{"compound": "Ag2CrBr6", "space_group": "R-3", "system": "sheet, 1 layer", "method": "r2SCAN+rVV10", "⟨d_NN⟩ [Å]": 2.575, "thickness excluding van der Waals radii [Å]": 3.001, "lattice parameter along the a axis [Å]": 6.712}
{"compound": "B₁₂Lu", "space_group": "#225", "system": "(0 0 1) slab, film thickness 7.4 Å", "method": "DFT-PBEsol", "calculated VBM–CBM gap [eV]": 0.0, "measured": "bulk B12Lu (Fm-3m): band gap 0 eV (a metal, no gap)"}
{"compound": "WRuNi2", "space_group": "P4/mmm", "system": "neutral W vacancy, 32-atom cell, from the pure elements", "method": "DFT-PBEsol", "formation enthalpy [eV]": 1.7}
{"compound": "chalcopyrite ZnSiAs2", "space_group": "I-42d", "system": "Sb substituting for As, 1 in 16", "method": "DFT-r2SCAN", "ΔE_sub [eV]": 0.8}